{"compound": "MgVRh4Ga2", "space_group": "P4/mmm", "method": "r²SCAN", "volume [Å³ per atom]": 13.8}
{"compound": "orthorhombic radium americium tantalum oxide (RaAmTa₂O₇)", "space_group": "Immm", "method": "r²SCAN", "volume [Å³ per atom]": 14.8}
{"compound": "cubic potassium telluride (K₂Te)", "space_group": "Fm3̄m", "expt.": "volume 45.15 Å³/atom (diffraction)", "method": "r2SCAN+rVV10", "volume [Å³ per atom]": 44.6}
{"compound": "Zr2Co3Ga5", "space_group": "Ibam", "method": "r²SCAN", "volume [Å³ per atom]": 15.0}
{"compound": "orthorhombic nickel germanide (NiGe₂)", "space_group": "Cmce", "method": "r²SCAN", "volume [Å³ per atom]": 14.8}
{"compound": "orthorhombic molybdenum cobalt silicide (MoCoSi)", "space_group": "Pnma", "method": "r²SCAN", "volume [Å³ per atom]": 12.4}
{"compound": "tetragonal La₂AsO₂", "space_group": "I4/mmm", "method": "r²SCAN", "volume [Å³ per atom]": 21.5}
{"compound": "orthorhombic Y₃Pd₃InAl₂ intermetallic", "space_group": "Amm2", "method": "r²SCAN", "volume [Å³ per atom]": 20.5}
{"compound": "orthorhombic magnesium hafnium platinum silicide (MgHfPt₄Si₂)", "space_group": "Amm2", "method": "r²SCAN", "volume [Å³ per atom]": 15.8}
{"compound": "monoclinic HfZrTiNi₃PdAs₄", "space_group": "Pm", "method": "r²SCAN", "volume [Å³ per atom]": 16.2}
{"compound": "alpha-Hf(HPO₄)₂·H₂O", "expt.": "volume 11.15 Å³/atom (diffraction)", "method": "r2SCAN+rVV10", "volume [Å³ per atom]": 10.6}
{"compound": "monoclinic rubidium palladium oxide (Rb₄PdO₄)", "space_group": "C2/m", "method": "r²SCAN", "volume [Å³ per atom]": 20.9}
{"compound": "monoclinic Ga₂HfCl₄F₂", "space_group": "C2/m", "method": "r2SCAN+rVV10", "volume [Å³ per atom]": 22.9}
{"compound": "orthorhombic Ag₃Ga intermetallic", "space_group": "Imm2", "method": "r²SCAN", "volume [Å³ per atom]": 16.9}
{"compound": "orthorhombic ZrPdGa₂ intermetallic", "space_group": "Cmcm", "method": "r²SCAN", "volume [Å³ per atom]": 16.7}
{"compound": "monoclinic Mg₈Rh₂Au intermetallic", "space_group": "C2/m", "method": "r²SCAN", "volume [Å³ per atom]": 18.0}
{"compound": "orthorhombic CrMnFe₁₄ intermetallic", "space_group": "Cmmm", "method": "r²SCAN", "volume [Å³ per atom]": 11.9}
{"compound": "La7IrPt4", "space_group": "Cm", "method": "r²SCAN", "volume [Å³ per atom]": 29.5}
{"compound": "orthorhombic ordered W₁.₅Mo₁.₅B₂", "space_group": "Amm2", "method": "r²SCAN", "volume [Å³ per atom]": 11.4}
{"compound": "tetragonal iron aluminum oxide (FeAl₂O₄)", "space_group": "I4₁/amd", "expt.": "FeAl2O4 (Fd-3m): volume 9.69 Å³/atom (diffraction)", "method": "r2SCAN+U", "volume [Å³ per atom]": 9.7}
{"compound": "tetragonal Sc₂CoZn intermetallic", "space_group": "P4/mmm", "method": "r²SCAN", "volume [Å³ per atom]": 17.1}
{"compound": "Sr3Au8Ga3", "space_group": "C2/m", "method": "r²SCAN", "volume [Å³ per atom]": 21.6}
{"compound": "tetragonal calcium silver titanium sulfide (CaAg₂TiS₄)", "space_group": "I4̄2m", "method": "r²SCAN", "volume [Å³ per atom]": 24.3}
{"compound": "Hf3Pt12In", "space_group": "P4/mmm", "method": "r²SCAN", "volume [Å³ per atom]": 16.1}